Calculated properties

1. PtO (platinous oxide) (space group P4_2/mmc), (210) surface: GGA-PBEsol work function 5.69 eV
2. Hf5Ge3 (space group P63/mcm), (11-22) surface: r²SCAN work function 3.84 eV
3. NiSi2 (space group Fm-3m), (331) surface, no spin: DFT-LDA work function 4.91 eV [experimental value: NiSi2 (Fm-3m): work function 5.03 eV]
4. As2Pd2Pr (space group I4/mmm), (105) surface: r²SCAN work function 3.58 eV
5. CoNi8 (space group I4/mmm), (301) surface: r2SCAN+rVV10 work function 5.04 eV
6. Cu8Sn4Sr3 (space group P6_3mc), (10-10) surface: r²SCAN work function 2.44 eV
7. BiC16Nb8Ta7 (space group P-1), (031) surface: r²SCAN work function 3.51 eV
8. Ge2LaPd2Sc (space group P-3m1), (01-12) surface: r²SCAN work function 3.37 eV
9. Ge4Sr3Zn4 (space group Immm), (011) surface: r²SCAN work function 2.41 eV
10. B2LuOs (space group Pnma), (201) surface: r²SCAN work function 3.81 eV
11. Sc3ZnGa2 (space group Cmcm), (113) surface: r²SCAN work function 3.83 eV
12. CN4Sc5 (space group I4/m), (310) surface: r2SCAN+rVV10 work function 4.24 eV
13. Fe7Hf2 (space group C2/m), (001) surface: r²SCAN work function 4.57 eV
14. GaSn2Ta5 (space group I4/mcm), (211) surface: r²SCAN work function 4.05 eV
15. Er2FeCo2 (space group Cmce), (130) surface: r²SCAN work function 3.48 eV
16. Lu (space group P63/mmc), (0001) surface: r2SCAN+rVV10 work function 3.64 eV [experimental value: Lu (P63/mmc): work function 3.3 eV (experimental value quoted from Michaelson's 1977 compilation)]
17. GaSnY2 (space group P2_1/m), (111) surface: GGA-PBEsol work function 3.83 eV
18. Ag4InMg3 (space group R-3m), (01-18) surface: r2SCAN+rVV10 work function 4.28 eV
19. CuPt2Tm (space group P4/mmm), (211) surface: r²SCAN work function 4.02 eV
20. PrSn3 (space group Pm-3m), (221) surface: DFT-LDA work function 3.97 eV
21. Ag9SrZn2 (space group I4_1/amd), (110) surface: r²SCAN work function 3.69 eV
22. Ru5YZr4 (space group P4/mmm), (105) surface: r²SCAN work function 4.04 eV
23. MgNb2Ru3 (space group P-3m1), (0001) surface: r²SCAN work function 3.81 eV
24. UCo4B (space group P6/mmm), (10-11) surface: r²SCAN work function 3.92 eV
25. InLa2Tl (space group P4/mmm), (114) surface: r²SCAN work function 2.89 eV
26. cubic rhenium(VI) oxide, (100) surface: r²SCAN work function 5.91 eV [experimental value: ReO3 (Pm-3m): work function 6.75 eV (polycrystalline thin film)]
27. CaCuPt (space group Pnma), (100) surface: r2SCAN+rVV10 work function 2.40 eV
28. β-DyAl3 (space group R-3m), (0001) surface: r²SCAN work function 4.04 eV
29. FeNi2O4 (space group Fd-3m), (100) surface: r²SCAN work function 5.63 eV
30. FeGa4Tc3 (space group P4/mmm), (104) surface: r²SCAN work function 4.49 eV
31. NiSr3Zn2 (space group Pnma), (101) surface: r2SCAN+rVV10 work function 2.56 eV
32. AuCdSr (space group Pnma), (100) surface: r²SCAN work function 2.60 eV